orthorhombic Cs2PdTe2(010) (space group Immm) (12.3 Å film) was studied in DFT-HSE06, where its mean nearest-neighbour distance equals 3.078 Å, its slab thickness between the outermost nuclei equals 11.60 Å and its shortest interatomic distance d_min equals 2.669 Å.

A 2D form of trigonal As2Se3 (space group P-3m1) (3 layers) was studied in HSE06+D3, where its E_vac − E_VBM equals 5.48 eV.

Experimentally, GdNi4Si (Cmmm) has a saturation moment per atom of 1.2 μB (powder, 5 K, magnetisation in 50 kOe). orthorhombic GdNi4Si (space group Cmmm) was studied in DFT-r2SCAN, where its net spin moment equals 1.18 μB per atom.

Ga_B in tetragonal BaPt4B4 (space group I4/m) (1 in 12) was studied in DFT-PBEsol, where its energy of substitution equals 0.29 eV.

Cd_Al in tetragonal Sr2AlO3H (space group I4mm) (1 in 9) was studied in DFT-PBEsol, where its energy of substitution equals 7.09 eV.

Ca4SeTe3 (space group Cmmm) was studied in r²SCANh, where its theoretical maximum gap around the Fermi energy equals 2.452 eV and its theoretical energy gap between occupied and unoccupied states equals 2.452 eV.

Within B3PW91, monoclinic MgZn7SeTe7 (space group Cm) is found to have a theoretical maximum gap around the Fermi energy of 2.583 eV and a theoretical energy gap between occupied and unoccupied states of 2.583 eV.

Zn_Co in hexagonal SrCo2Al9 (space group P6/mmm) (1 in 4) was studied in DFT-PBEsol, where its density of electronic states g(E) within roughly 0.4 eV on either side of the Fermi level equals 0.306 states/eV per atom.

Cd_Ag in orthorhombic RbLiAg2Br4 (space group I222) (1 in 8) was studied in DFT-r2SCAN, where its total magnetic moment per cell equals 1 μ_B and its maximum local spin moment equals 0.277 μ_B.

Within DFT-HSE06, cubic Ba4As2S (space group Fd-3m) is found to have an electron effective mass m* of 0.41 m0.

Al_Fe in double perovskite Ba2FeWO6 (space group Fm-3m) (1 in 4) was studied in DFT-HSE06, where its total magnetic moment per cell equals 11 μ_B and its maximum local spin moment equals 3.611 μ_B.

Within DFT (LDA), Pb substituting for Lu in zircon-type LuVO4 (space group I41/amd) (1 in 6) (remark: doubtful: it includes the strain energy of another functional's geometry) is found to have an energy of substitution of 8.12 eV.

Within DFT-r2SCAN, BaAuSbTe3 (space group P21/m) is found to have a formation energy of -0.73 eV/atom.

N substituting for O (next to 2 In and 1 Ir) in IrInO4 (space group P21/c) (1 in 16) was studied in DFT-PBEsol, where its energy of substitution equals 3.39 eV.

Neutral S_i in monoclinic Li2US3 (space group C2/m) (36-atom cell, from the pure elements) was studied in mBEEF (remark: doubtful: it includes the strain energy of another functional's geometry), where its E_form equals 1.12 eV.

LiVSi2O6 pyroxene(001) (9.9 Å film) was studied in DFT-r2SCAN, where its surface energy σ equals 1.40 J/m^2.